Relaxed structures from a DFT study of interstitial P in LaAlO3 (R-3c)

They can include metastable forms and reference structures, such as a clean host or a free molecule. Learned potentials proposed many of the starting structures, and made any amorphous part.

A periodic cell (40 Al, 40 La, 120 O and 1 P atoms, charge +1), relaxed in r2SCAN:
201
Lattice="-2.6844 -4.6495 13.1107 8.0532 7.7492 8.7405 -13.4219 1.5498 4.3702" pbc="T T T"
O -1.345 2.229 3.206
La -5.369 0.026 3.281
O -2.872 0.013 3.267
La -0.014 0.011 3.253
O 1.337 2.432 3.362
Al -8.058 1.567 4.368
Al -2.692 1.56 4.368
La -2.687 -1.54 5.446
O -6.728 0.672 5.4
O -1.36 0.666 5.37
O -9.404 0.87 5.528
O -4.045 0.895 5.523
O 1.323 0.888 5.505
O -7.881 3.105 5.47
La -5.363 3.104 5.472
O -2.507 3.105 5.464
La -0.006 3.098 5.455
O 2.856 3.091 5.478
Al -0.004 0.009 6.47
Al -10.761 0.01 6.563
Al -5.363 0.01 6.559
Al 2.677 4.64 6.575
O -1.371 -0.926 7.508
O -6.705 -0.882 7.584
O -0.176 1.537 7.626
O -10.917 1.557 7.637
O -5.553 1.559 7.646
O 1.384 3.729 7.644
O -9.396 3.777 7.576
O -3.99 3.755 7.608
O -1.289 4.04 7.649
O -9.374 -0.658 7.7
O -4.034 -0.658 7.712
La -2.693 1.549 7.667
La -8.058 1.582 7.667
O -6.695 3.998 7.705
O 4.045 3.996 7.71
La 5.353 6.198 7.653
Al -2.765 -1.586 8.715
Al -10.749 3.1 8.735
Al -5.373 3.103 8.746
Al -0.054 3.14 8.692
Al -8.055 -1.548 8.76
La -0.049 -0.529 9.464
O -1.38 -2.513 9.744
O -1.352 6.865 9.74
O -13.257 0.003 9.802
La -10.736 -0.005 9.825
O -7.871 0.004 9.826
La -5.362 0.018 9.846
O -2.532 -0.027 9.824
O -9.424 2.21 9.771
O -4.08 2.206 9.801
O 1.371 2.154 9.774
O -1.489 2.521 9.767
O -5.205 4.648 9.839
La -8.052 4.655 9.841
La -2.7 4.662 9.836
La 2.679 4.669 9.841
O 3.999 6.848 9.772
O -4.062 -2.225 9.889
O -6.749 2.446 9.884
O 0.169 4.65 9.862
O 1.331 7.09 9.887
O 6.683 7.092 9.89
Al -5.368 -3.102 10.933
Al -8.051 1.547 10.922
P 0.239 1.531 10.923
Al -2.68 1.555 10.93
Al -5.389 6.199 10.929
Al 5.359 6.21 10.92
Al -0.009 6.274 10.896
O -9.354 0.648 11.944
O -4.038 0.691 11.949
O 1.378 0.674 11.905
O -10.889 -1.566 12.004
La -8.034 -1.558 12.008
O -0.177 -1.562 12.001
O -5.537 -1.543 12.018
La -2.691 -1.53 12.009
O -12.001 0.837 11.977
La -10.732 3.074 11.981
O -8.24 3.098 12.011
La -5.37 3.097 12.016
O -2.84 3.142 12.033
O 2.521 3.114 12.017
O -6.707 5.306 11.961
O 4.046 5.326 11.965
O -1.422 5.474 11.976
La -2.703 7.744 12.027
O -5.568 7.755 12.015
O -0.17 7.796 11.992
O -4.016 -3.753 12.083
O -6.695 0.892 12.081
O -4.056 5.553 12.09
O 1.355 5.6 12.104
O -1.456 0.816 12.22
La -0.043 3.617 12.385
Al -2.698 -4.642 13.107
Al -10.659 -0.035 13.085
Al -5.356 0.006 13.11
Al -8.055 4.65 13.108
Al -2.779 4.698 13.144
Al 2.729 4.675 13.128
Al -0.055 -0.036 13.171
O -9.364 -0.903 14.115
O -4.012 -0.87 14.127
O 4.008 3.756 14.144
O -4.058 8.422 14.147
La -10.73 -3.093 14.188
O -7.865 -3.109 14.22
La -5.36 -3.087 14.199
O -2.515 -3.102 14.213
O -10.516 1.526 14.2
La -8.004 1.531 14.191
O -5.199 1.552 14.213
La -2.694 1.555 14.221
O 0.174 1.566 14.221
La 2.677 1.562 14.227
O -6.75 3.751 14.154
O -9.406 4.003 14.248
O -7.88 6.201 14.208
La -5.395 6.216 14.204
O -2.554 6.22 14.226
O 2.875 6.211 14.209
O -12.011 -0.796 14.263
O -6.701 -0.671 14.267
O -1.32 -0.706 14.328
O -1.448 3.815 14.281
O -4.097 4.01 14.253
O 1.335 4.029 14.327
La -0.021 6.328 14.292
Al -13.426 -1.623 15.331
Al -2.686 -1.55 15.304
Al -8.04 -1.547 15.295
Al -10.581 3.108 15.295
Al -5.376 3.109 15.297
Al -0.008 3.092 15.386
O -14.764 -2.445 16.334
O -9.393 -2.401 16.329
O -6.676 2.211 16.349
O -4.015 6.869 16.339
La -10.727 -0.038 16.379
O -8.231 0.015 16.373
La -5.368 -0.002 16.392
O -2.867 0.008 16.392
La -0.007 -0.01 16.426
O -1.301 2.188 16.382
O -3.99 2.469 16.438
O -0.172 4.647 16.432
O 5.149 4.638 16.38
La -8.035 4.672 16.397
O -5.555 4.66 16.391
La -2.697 4.662 16.4
La 2.659 4.655 16.407
O -6.704 7.09 16.437
O -12.086 -2.215 16.487
O -6.708 -2.202 16.463
O -9.36 2.447 16.463
O 1.368 2.446 16.466
Al 2.674 1.544 17.489
Al -8.051 1.55 17.487
Al -2.69 1.553 17.489
Al -5.375 6.211 17.467
O -6.747 0.646 18.521
O -12.074 0.688 18.465
O -4.061 5.314 18.526
O 1.319 5.313 18.533
La -13.432 -1.553 18.584
O -1.395 0.634 18.553
O -9.417 0.899 18.631
O -4.08 0.917 18.601
O 1.301 0.888 18.632
O -7.871 3.102 18.58
La -5.373 3.08 18.554
O -2.506 3.099 18.589
La 0.005 3.098 18.601
O 2.854 3.09 18.586
O -6.739 5.544 18.63
O -1.368 5.546 18.63
Al -10.741 0.013 19.657
Al -5.374 0.009 19.66
Al -8.073 4.646 19.668
Al -2.67 4.648 19.662
O -5.561 1.56 20.749
La -2.692 1.568 20.747
O -9.385 3.745 20.7
O -4.024 3.781 20.696
O 1.359 3.764 20.71
La -5.355 6.076 20.668
La -8.065 1.547 20.758
O -0.185 1.549 20.763
O -10.932 1.553 20.754
O -6.7 3.997 20.822
O -1.316 3.987 20.817
Al -5.379 3.089 21.856
Al 0.003 3.101 21.858
O -9.43 2.202 22.886
La -8.068 4.629 22.95
O -6.743 2.43 23.001
O -5.196 4.613 22.969

A periodic cell (16 Al, 16 La, 48 O and 1 P atoms, charge +1), relaxed in r2SCAN with forces of up to 0.26 eV/Å left:
81
Lattice="-5.3688 3.0997 8.7405 -5.3688 -3.0997 -8.7405 0 -6.1993 8.7405" pbc="T T T"
La -5.349 -2.976 -5.412
Al -5.357 -6.184 -4.296
O -6.68 -2.41 -3.379
O -4.013 -2.372 -3.325
O -5.312 -4.731 -3.114
Al -5.356 -3.105 -2.172
O -5.408 -1.498 -1.202
La -5.356 -6.187 -1.08
O -6.745 -3.792 -1.066
La -8.04 -1.516 -1.08
La -2.67 -1.518 -1.08
O -3.99 -3.754 -1.015
Al -5.356 -9.213 -0.04
Al -7.993 -4.662 0.025
Al -2.723 -4.656 0.028
Al -5.359 -0.074 0.03
O -6.663 -5.509 0.987
O -4.03 -5.47 1.042
O -4.029 -0.896 1.026
O -9.304 -0.745 0.996
La -5.358 -3.102 1.09
O -6.658 -0.86 1.085
O -1.379 -0.712 1.054
O -5.31 -7.793 1.21
O -8.006 -3.156 1.221
O -2.627 -3.15 1.222
Al -5.358 -6.167 2.165
Al -7.977 -1.508 2.207
Al -2.737 -1.505 2.208
O -5.406 -4.544 3.126
O -8.059 0.118 3.158
O -2.752 0.116 3.158
O -6.711 -6.893 3.307
La -8.066 -4.637 3.258
La -2.651 -4.645 3.252
O -4.024 -2.248 3.322
La -5.36 0.032 3.254
O -4.029 -6.856 3.364
O -9.352 -2.181 3.397
O -6.7 -2.201 3.369
O -1.358 -2.142 3.424
Al -5.36 -3.085 4.312
O -3.996 -4.032 5.332
La -5.367 -6.29 5.396
O -9.382 -3.969 5.372
O -6.723 -3.992 5.362
O -1.325 -3.924 5.417
O -6.7 0.67 5.371
O -3.993 0.712 5.425
La -8.025 -1.554 5.462
La -2.695 -1.553 5.469
O -8.036 -6.29 5.57
O -2.585 -6.288 5.567
O -5.314 -1.636 5.577
Al -5.356 0.082 6.45
Al -8.103 -4.665 6.528
Al -2.614 -4.668 6.526
La -5.355 -3.621 7.308
O -8.065 -3.006 7.507
O -2.734 -3.015 7.509
O -5.406 1.68 7.514
O -6.792 -5.46 7.734
O -3.96 -5.493 7.671
O -9.422 -5.306 7.657
O -1.323 -5.271 7.718
O -6.675 -0.662 7.682
O -4.05 -0.619 7.723
P -5.363 -1.427 8.593
La -8.039 -4.637 9.825
La -2.68 -4.63 9.819
O -6.806 -2.478 9.815
O -5.309 -4.736 9.906
O -3.888 -2.438 9.872
La -5.358 0.52 10.223
Al -5.356 -3.083 10.914
O -5.4 -1.426 11.915
O -6.688 -3.803 12.05
O -4.048 -3.767 12.105
Al -8.015 -4.635 13.103
Al -2.699 -4.636 13.101
La -5.358 -3.074 14.168

A periodic cell (16 Al, 16 La, 48 O and 1 P atoms, charge +3), relaxed in r2SCAN with forces of up to 0.22 eV/Å left:
81
Lattice="-5.3688 3.0997 8.7405 -5.3688 -3.0997 -8.7405 0 -6.1993 8.7405" pbc="T T T"
Al -5.36 -3.12 -8.685
La -5.386 -3.081 -5.462
Al -5.362 -6.15 -4.419
Al -7.972 -1.597 -4.403
Al -2.765 -1.584 -4.391
O -5.249 -4.567 -3.346
O -6.677 -2.309 -3.299
O -4.028 -2.188 -3.185
Al -5.365 -3.045 -2.207
O -6.748 -3.916 -1.161
La -8.041 -1.602 -1.106
La -2.682 -1.579 -1.107
O -4.018 -3.787 -1.045
O -5.497 -1.575 -1.032
La -5.304 -5.794 -0.789
O -9.367 -0.829 0.98
O -5.236 -7.734 1.129
O -6.739 -5.456 1.097
O -7.91 -3.063 1.067
O -2.564 -3.052 1.059
La -5.371 -3.014 1.149
O -4.038 -0.792 1.089
O -1.352 -0.68 1.086
O -4.021 -5.293 1.19
O -6.702 -0.666 1.181
Al -5.364 -6.2 2.246
Al -8.07 -1.555 2.181
Al -2.659 -1.562 2.174
O -6.688 -7.041 3.249
La -8.038 -4.682 3.241
O -9.368 -2.486 3.235
O -4.038 -2.392 3.219
La -5.336 -0.176 3.171
O -5.504 -4.658 3.312
La -2.675 -4.68 3.266
O -1.357 -2.352 3.327
O -6.701 -2.248 3.319
O -2.688 -0.064 3.297
O -8.283 -0.042 3.291
O -4.03 -6.885 3.351
Al -5.376 -3.126 4.379
O -8.079 -6.183 5.415
O -2.476 -6.183 5.437
O -3.985 -3.948 5.385
La -8.048 -1.532 5.447
O -6.774 0.554 5.385
La -5.392 -6.211 5.456
O -6.785 -3.81 5.487
O -5.251 -1.618 5.497
La -2.696 -1.539 5.46
O -3.925 0.642 5.494
O -9.586 -3.87 5.674
O -1.189 -3.751 5.749
Al -8.017 -4.638 6.566
Al -2.778 -4.645 6.561
Al -5.368 -0.089 6.592
O -9.584 -5.269 7.546
O -3.989 -5.564 7.575
O -1.189 -5.139 7.64
La -5.399 -3.083 7.65
O -6.707 -0.836 7.614
O -5.483 1.59 7.572
O -6.786 -5.442 7.661
O -8.115 -3.095 7.711
O -2.882 -3.11 7.684
O -4.054 -0.704 7.734
Al -5.376 -6.195 8.717
Al -7.999 -1.513 8.767
Al -2.733 -1.533 8.754
O -5.272 -4.582 9.686
La -8.045 -4.654 9.844
La -2.703 -4.641 9.837
O -6.703 -2.315 9.831
La -5.368 -0.009 9.822
O -4.039 -2.188 9.913
Al -5.366 -3.091 10.832
O -6.765 -4.062 11.826
O -3.942 -3.959 11.86
O -5.465 -1.645 12.135
La -5.37 -3.814 13.696
P -5.436 -1.781 15.113

A periodic cell (16 Al, 16 La, 48 O and 1 P atoms, charge +3), relaxed in r2SCAN with forces of up to 0.10 eV/Å left:
81
Lattice="-5.3688 3.0997 8.7405 -5.3688 -3.0997 -8.7405 0 -6.1993 8.7405" pbc="T T T"
La -5.368 -3.097 -5.574
O -5.513 -4.63 -3.456
O -4.107 -2.231 -3.472
O -6.643 -2.36 -2.713
Al -4.944 -3.343 -2.468
O -3.751 -4.043 -1.418
La -8.677 -1.182 -1.193
La -5.341 -6.261 -1.108
P -6.542 -2.417 -1.099
La -2.608 -1.543 -1.104
O -6.352 -3.972 -0.924
O -5.095 -1.817 -0.937
O -4.155 -5.364 0.95
O -2.812 -3.018 0.956
O -5.543 -7.681 1.086
O -8.145 -3.095 1.081
O -9.522 -0.691 1.118
O -6.746 -0.714 1.075
O -1.476 -0.669 1.082
O -6.857 -5.396 1.283
O -4.114 -0.648 1.279
La -5.264 -3.155 1.37
Al -8.054 -1.544 2.108
Al -5.398 -6.202 2.195
Al -2.691 -1.517 2.195
O -3.935 -6.979 3.1
O -1.295 -2.408 3.101
O -6.64 -2.37 3.214
O -5.263 -4.686 3.336
La -2.662 -4.657 3.275
La -8.093 -4.615 3.263
O -3.946 -2.373 3.339
O -9.339 -2.327 3.279
O -7.991 -0.032 3.267
La -5.417 0.025 3.259
O -6.615 -7.04 3.492
O -2.559 -0.04 3.485
Al -5.335 -3.115 4.405
La -7.897 -1.632 5.318
O -2.751 -6.163 5.398
O -8.235 -6.14 5.393
La -5.345 -6.134 5.438
O -6.733 -3.879 5.402
O -1.4 -3.851 5.39
La -2.727 -1.591 5.439
O -5.385 -1.526 5.407
O -4.155 0.894 5.391
O -9.417 -3.754 5.542
O -6.815 0.753 5.539
O -4.079 -3.834 5.579
Al -8.038 -4.604 6.522
Al -5.396 -0.028 6.522
Al -2.707 -4.632 6.557
O -6.684 -5.621 7.488
O -3.849 -0.702 7.49
O -1.359 -5.416 7.563
La -5.377 -3.091 7.647
O -4.014 -5.493 7.696
O -9.486 -5.252 7.713
O -7.867 -3.201 7.735
O -2.6 -3.068 7.691
O -6.535 -0.865 7.737
O -5.546 1.552 7.71
Al -8.022 -1.565 8.7
Al -5.406 -6.129 8.808
Al -0.17 -6.096 8.798
Al -2.758 -1.545 8.807
O -5.516 -4.546 9.727
O -4.18 -2.264 9.719
La -8.056 -4.613 9.842
La -2.74 -4.614 9.794
La -5.394 -0.012 9.842
O -6.837 -2.24 10
Al -5.399 -3.077 10.891
O -3.972 -3.911 11.81
O -6.629 -3.901 12.078
O -5.276 -1.594 12.071
Al -2.813 -4.571 13.033
Al -8.054 -4.652 13.056
Al -5.363 0.009 13.058
La -5.505 -3.016 14.114

A periodic cell (16 Al, 16 La, 48 O and 1 P atoms, charge +5), relaxed in r2SCAN with forces of up to 0.15 eV/Å left:
81
Lattice="-5.3688 3.0997 8.7405 -5.3688 -3.0997 -8.7405 0 -6.1993 8.7405" pbc="T T T"
La -5.342 -3.08 -5.443
O -5.554 -4.632 -3.55
O -4.05 -2.367 -3.289
O -6.726 -2.231 -3.183
Al -5.388 -3.149 -2.231
O -4.071 -4.106 -1.294
La -2.7 -1.435 -1.28
La -5.414 -6.246 -1.135
O -6.713 -3.952 -1.149
La -8.066 -1.532 -1.138
O -5.283 -1.625 -1.007
Al -5.372 -9.254 0.014
O -2.605 -2.732 0.578
O -5.227 -7.507 0.959
O -8.053 -3.022 0.961
La -5.577 -3.027 0.969
O -9.4 -0.703 1.132
O -6.71 -0.717 1.131
O -6.67 -5.316 1.178
O -4.07 -0.518 1.226
O -1.307 -0.507 1.241
O -3.76 -4.741 1.319
P -2.625 -3.613 1.813
Al -2.692 -1.219 2.104
Al -8.053 -1.572 2.17
Al -5.457 -6.232 2.298
O -3.763 -2.772 2.71
O -1.529 -2.799 2.764
O -6.746 -7.145 3.21
O -4.018 -7.067 3.242
O -6.671 -2.467 3.193
O -9.437 -2.444 3.199
La -8.069 -4.682 3.299
O -8.046 -0.135 3.34
La -5.412 0.029 3.294
O -5.389 -4.83 3.505
O -2.684 -0.218 3.536
La -2.739 -5.062 3.819
Al -5.454 -3.22 4.422
Al -8.066 1.382 4.362
Al -2.698 1.496 4.383
O -5.229 -1.527 5.183
O -8.077 -6.123 5.332
La -8.064 -1.604 5.351
O -1.381 -3.864 5.501
O -4.015 -3.831 5.521
O -6.714 0.757 5.464
O -4.039 0.858 5.541
La -5.498 -6.282 5.557
O -2.729 -6.288 5.555
O -9.384 -3.752 5.593
O -6.745 -3.78 5.585
La -2.698 -1.56 5.55
Al -5.373 -0.049 6.502
Al -8.069 -4.665 6.594
Al -2.695 -4.611 6.689
O -6.679 -1.021 7.437
O -6.726 -5.562 7.577
O -9.412 -5.546 7.581
O -1.347 -5.445 7.648
La -5.344 -3.143 7.62
O -4.037 -0.859 7.58
O -4.049 -5.421 7.664
O -5.453 1.473 7.734
O -2.677 -3.138 7.777
O -8.053 -3.289 7.923
Al -8.058 -1.605 8.399
Al -2.687 -1.551 8.739
Al -5.388 -6.157 8.755
O -5.552 -4.416 9.708
La -5.14 0.087 9.695
La -2.698 -4.541 9.829
La -8.067 -4.756 9.856
O -4.069 -2.233 9.903
O -6.897 -1.685 10.086
Al -5.317 -3.115 11.032
O -4.018 -4.067 11.934
O -6.75 -3.942 12.006
O -5.288 -1.737 12.254
Al -5.32 -0.119 13.14
La -5.277 -3.173 14.283

A periodic cell (40 Al, 40 La, 120 O and 1 P atoms, charge +5), relaxed in r2SCAN:
201
Lattice="-2.6844 -4.6495 13.1107 8.0532 7.7492 8.7405 -13.4219 1.5498 4.3702" pbc="T T T"
O -1.337 2.185 3.167
O 1.36 2.224 3.166
La -5.437 0.071 3.285
La 0.074 0.086 3.285
O -2.699 -0.195 3.533
Al -2.678 1.539 4.371
Al -8.056 1.552 4.367
O -2.637 3.184 5.302
O 2.635 3.205 5.28
O -6.71 0.802 5.491
O -12.077 0.876 5.51
O -9.398 0.884 5.514
O -4.042 0.914 5.538
O -1.348 0.872 5.541
O 1.324 0.853 5.494
La -5.363 3.063 5.482
La -0.013 3.106 5.466
La -2.679 -1.547 5.575
Al -5.359 -0.005 6.536
Al -0.019 -0.002 6.532
Al -2.684 4.62 6.549
Al 2.683 4.658 6.499
Al -10.715 0.029 6.555
O -6.693 -0.927 7.51
O 4.015 3.716 7.452
O -1.322 -0.878 7.582
O -4.012 -0.827 7.57
La -8.043 1.557 7.623
La -2.69 1.565 7.639
O -4.007 3.728 7.554
O -9.366 3.769 7.587
O -6.693 3.829 7.587
O -1.337 3.793 7.578
O 1.346 3.803 7.577
O 2.737 6.141 7.742
O -10.739 1.455 7.781
O -5.438 1.459 7.769
O 0.017 1.46 7.775
Al -8.053 -1.535 8.72
Al -10.728 3.11 8.72
Al -5.358 3.107 8.725
Al -0.01 3.096 8.723
Al -2.69 -1.53 8.752
O 5.436 5.067 9.296
O -13.531 0.058 9.583
O -8.024 0.127 9.655
O -2.654 0.098 9.711
La -8.051 4.66 9.682
O -0.005 4.748 9.697
La 2.466 4.748 9.706
O -5.265 4.755 9.668
La -10.706 0.008 9.829
La -5.372 0.021 9.822
La -0.034 0.001 9.819
La -2.665 4.663 9.813
O -6.715 -2.208 9.868
O -4.048 -2.183 9.873
O -1.355 -2.248 9.889
O -9.403 2.447 9.924
O -4.024 2.391 9.874
O -1.318 2.431 9.899
O -6.724 2.494 9.922
O 1.416 2.456 9.9
O -1.379 7.034 9.912
O 1.311 7.089 9.85
O 3.98 7.211 9.95
O 6.744 7.265 9.96
Al 5.374 6.564 10.83
Al -5.369 -3.021 10.9
Al -8.05 1.561 10.921
Al -2.671 1.562 10.911
Al -5.357 6.212 10.878
Al -0.01 6.216 10.922
Al 2.59 1.521 11.021
O 4.288 4.988 11.451
O -9.389 0.646 11.919
O 1.329 0.603 11.932
O -12.07 0.688 11.904
O -6.704 0.702 11.919
La -10.81 3.078 11.931
La -5.285 3.084 11.932
O -6.637 5.209 11.852
O -3.964 5.414 11.932
O 1.461 5.358 11.898
La -8.059 -1.527 11.981
La -2.681 -1.504 11.992
O -4.019 0.734 11.977
O -1.333 0.728 11.951
La -0.034 3.099 12.01
O -1.262 5.298 11.984
La -2.648 7.803 11.973
O -5.365 -1.576 12.121
La -13.392 -1.536 12.056
O -2.702 3.043 12.12
O -5.447 7.698 12.112
O -0.018 7.667 12.123
O -10.749 -1.648 12.188
O 2.64 2.938 12.237
O -8.077 2.938 12.285
Al -8.046 4.623 12.754
Al -2.682 -4.578 13.093
Al -10.727 0.025 13.099
Al -0.022 -0.007 13.101
Al -5.385 0.065 13.091
Al -2.659 4.655 13.092
Al 2.596 4.561 13.163
O -8.101 -2.948 14.027
O -2.631 -2.92 14.006
O -10.616 1.789 14.03
O 2.847 6.249 13.953
La -5.368 -2.944 14.142
O 0.049 1.656 14.056
O -5.499 1.791 14.054
La -5.118 6.305 14.06
O -2.636 6.303 14.069
La -10.727 -3.09 14.188
La -8.058 1.445 14.227
La -2.663 1.556 14.187
O 4.026 3.906 14.249
La -0.03 6.22 14.202
O -6.718 -0.653 14.252
O -12.091 -0.572 14.273
O -9.419 -0.64 14.294
O -4.067 -0.613 14.289
O -1.368 -0.6 14.278
La 2.589 1.464 14.288
O -1.405 3.925 14.285
O -4.118 4.028 14.252
O 1.274 4.042 14.285
O -9.141 4.594 14.409
O -6.915 4.564 14.457
P -8.013 5.729 14.899
Al -8.06 -1.557 15.283
Al -13.419 -1.521 15.297
Al -2.679 -1.527 15.277
Al -0.019 3.11 15.296
Al -5.285 3.091 15.394
O -6.9 6.548 15.84
O -14.739 -2.449 16.298
O -12.049 -2.358 16.318
O -9.383 -2.431 16.322
O -6.69 -2.446 16.282
O -3.99 2.178 16.286
O -1.321 2.195 16.319
O -9.366 2.266 16.323
O -6.728 2.252 16.349
O 1.365 2.283 16.296
O -4.083 6.859 16.291
O -1.35 6.897 16.316
La -10.755 -0.046 16.4
La -5.348 -0.027 16.41
La -0.034 0 16.375
La -2.651 4.658 16.386
La 2.659 4.66 16.419
O -13.489 -0.093 16.524
O -8.045 -0.126 16.5
O -2.693 -0.127 16.55
O -0.056 4.557 16.527
O 5.341 4.601 16.515
O -5.328 4.474 16.637
La -8.066 4.25 16.934
Al 2.681 1.565 17.437
Al -8.047 1.39 17.513
Al -2.671 1.537 17.47
Al -5.29 6.109 17.529
O -2.697 3.213 18.415
O -10.705 -1.493 18.46
O 2.686 3.208 18.45
La -13.419 -1.539 18.555
O -12.111 0.821 18.624
O -9.431 0.825 18.588
O -6.706 0.786 18.621
O -4.032 0.888 18.643
O 1.321 0.888 18.568
La -0.039 3.119 18.551
O -6.754 5.504 18.608
O -1.353 5.563 18.639
O -1.357 0.892 18.652
O -8.027 3.012 18.686
La -5.281 3.035 18.675
O -4.02 5.546 18.703
Al -10.737 -0.023 19.635
Al -2.669 4.669 19.676
Al -8.049 4.671 19.814
La 2.674 1.75 20.502
O -1.326 3.788 20.647
La -2.69 1.57 20.728
O -3.994 3.749 20.703
O -9.385 3.81 20.738
O 1.352 3.849 20.682
O -6.663 3.87 20.734
O 4.038 3.859 20.666
O -10.755 1.49 20.811
La -8.037 1.539 20.767
O -5.41 1.471 20.87
Al -0.002 3.164 21.827
Al -5.364 3.117 21.869
O -5.29 4.772 22.823
O -9.421 2.379 22.967
O -6.734 2.491 23.001
La -8.019 4.682 22.967

A periodic cell (40 Al, 40 La and 120 O atoms), relaxed in r2SCAN:
200
Lattice="-2.6844 -4.6495 13.1107 8.0532 7.7492 8.7405 -13.4219 1.5498 4.3702" pbc="T T T"
Al -0.001 0 0.001
O -1.296 2.158 3.22
O 1.389 2.303 3.205
La -5.37 0.001 3.276
La 0.002 0 3.277
O -2.767 -0.092 3.408
Al -2.685 1.55 4.372
Al -8.055 1.55 4.371
O -2.601 3.19 5.337
O 2.759 3.191 5.333
La -2.688 -1.549 5.468
O -12.133 0.797 5.543
O -6.763 0.794 5.539
O -1.392 0.791 5.537
O -9.446 0.939 5.519
O -4.076 0.942 5.523
O 1.293 0.939 5.521
La -5.372 3.101 5.465
La -0.001 3.1 5.468
Al -10.74 0 6.556
Al -5.37 0 6.557
Al -0.001 0 6.557
Al -2.685 4.649 6.557
Al 2.683 4.648 6.556
O -6.662 -0.943 7.592
O -1.294 -0.939 7.593
O -3.978 -0.794 7.575
La -8.054 1.55 7.646
La -2.685 1.547 7.647
O -9.349 3.711 7.592
O -3.977 3.706 7.592
O 1.392 3.709 7.595
O -6.662 3.853 7.573
O -1.291 3.859 7.576
O 4.078 3.857 7.571
La 5.369 6.2 7.647
O -10.813 1.457 7.78
O -5.451 1.457 7.78
O -0.082 1.461 7.775
O 2.604 6.107 7.777
Al -8.055 -1.55 8.741
Al -2.686 -1.549 8.742
Al -10.738 3.099 8.742
Al -5.37 3.099 8.741
Al 0 3.099 8.742
O -13.343 0.09 9.707
O -7.976 0.094 9.702
O -2.607 0.091 9.706
O -5.292 4.743 9.701
O 0.077 4.739 9.708
La -10.741 0.002 9.838
La -5.372 0 9.835
La -0.003 0.001 9.834
La -8.054 4.649 9.837
La -2.688 4.65 9.834
La 2.681 4.65 9.837
O -6.764 -2.303 9.912
O -1.393 -2.306 9.908
O -4.077 -2.16 9.89
O -9.445 2.345 9.91
O -4.077 2.345 9.909
O 1.289 2.338 9.908
O -6.76 2.491 9.894
O -1.393 2.488 9.889
O -1.398 6.989 9.911
O 3.971 6.99 9.91
O 1.288 7.139 9.886
O 6.659 7.143 9.891
Al -5.37 -3.1 10.926
Al -8.054 1.549 10.927
Al -2.685 1.549 10.927
Al 2.684 1.549 10.927
Al -5.369 6.199 10.926
Al -0.001 6.199 10.927
Al 5.366 6.199 10.926
O -12.031 0.759 11.947
O -6.662 0.752 11.944
O -1.293 0.753 11.943
O -3.974 5.404 11.938
O 1.395 5.409 11.943
La -13.422 -1.55 12.016
La -8.052 -1.551 12.017
La -2.686 -1.55 12.017
O -9.348 0.607 11.96
O -3.98 0.612 11.962
O 1.391 0.606 11.961
La -10.734 3.099 12.018
La -5.366 3.098 12.017
La 0 3.098 12.016
O -6.66 5.255 11.963
O -1.291 5.259 11.967
O 4.077 5.255 11.964
La -2.687 7.749 12.016
O -10.821 -1.641 12.147
O -5.445 -1.643 12.149
O -0.082 -1.643 12.15
O -2.761 3.008 12.148
O 2.6 3.007 12.149
O -0.08 7.66 12.145
O -8.132 3.005 12.152
O -5.447 7.654 12.152
Al -10.739 0 13.111
Al -5.369 -0.001 13.112
Al -0.001 0 13.111
Al -8.054 4.65 13.112
Al -2.686 4.649 13.111
Al 2.683 4.649 13.111
O -7.974 -3.009 14.077
O -2.607 -3.005 14.071
O -10.654 1.641 14.076
O -5.294 1.642 14.075
O 0.078 1.644 14.073
O -7.975 6.293 14.072
O -2.612 6.292 14.073
O 2.765 6.291 14.075
La -10.741 -3.098 14.205
La -5.372 -3.097 14.208
La -8.055 1.55 14.209
La 2.682 1.55 14.205
La -2.685 1.55 14.206
La -5.372 6.199 14.206
La -0.005 6.202 14.204
O -9.446 -0.759 14.276
O -4.077 -0.753 14.28
O -12.129 -0.607 14.264
O -6.76 -0.611 14.261
O -1.391 -0.608 14.263
O -6.765 3.894 14.281
O -1.397 3.895 14.283
O 3.971 3.89 14.282
O -9.447 4.043 14.261
O -4.08 4.039 14.257
O 1.289 4.044 14.26
Al -8.054 -1.55 15.297
Al -13.423 -1.55 15.297
Al -2.686 -1.55 15.296
Al -5.371 3.1 15.296
Al -0.001 3.1 15.296
O -14.716 -2.491 16.332
O -9.348 -2.488 16.333
O -12.031 -2.343 16.315
O -6.662 -2.34 16.319
O -6.661 2.158 16.335
O -1.291 2.155 16.333
O -9.344 2.308 16.315
O -3.975 2.307 16.312
O 1.395 2.304 16.309
O -3.978 6.809 16.335
O -6.661 6.958 16.312
O -1.292 6.953 16.311
La -10.738 -0.002 16.387
La -5.366 -0.002 16.389
La 0.001 -0.003 16.387
La -8.054 4.647 16.387
La -2.681 4.649 16.387
La 2.683 4.649 16.387
O -8.135 -0.09 16.516
O -2.766 -0.094 16.521
O -5.447 4.558 16.518
O -0.078 4.555 16.522
O 5.289 4.559 16.517
Al -8.054 1.549 17.483
Al -2.685 1.549 17.482
Al 2.683 1.55 17.482
Al -5.371 6.2 17.482
O -10.661 -1.458 18.446
O -7.975 3.19 18.448
O -2.605 3.192 18.445
O 2.757 3.193 18.443
La -13.426 -1.549 18.577
O -12.13 0.796 18.649
O -6.764 0.787 18.648
O -9.446 0.938 18.63
O -4.079 0.943 18.631
O 1.288 0.94 18.627
La -5.372 3.1 18.577
La -0.003 3.099 18.578
O -4.081 5.439 18.649
O -6.765 5.59 18.627
O -1.395 5.594 18.631
O -1.397 0.792 18.651
Al -10.739 0 19.667
Al -8.054 4.65 19.668
Al -2.686 4.65 19.667
O -9.344 3.709 20.708
O -3.975 3.705 20.704
O 1.392 3.71 20.704
O -6.657 3.86 20.683
O -1.29 3.86 20.684
O 4.077 3.853 20.682
La -8.052 1.55 20.755
La -2.684 1.547 20.759
O -10.815 1.458 20.89
O -5.453 1.458 20.889
Al -5.37 3.1 21.852
Al -0.001 3.1 21.852
O -5.287 4.741 22.815
La -8.057 4.652 22.946
O -9.45 2.345 23.025
O -6.764 2.494 23
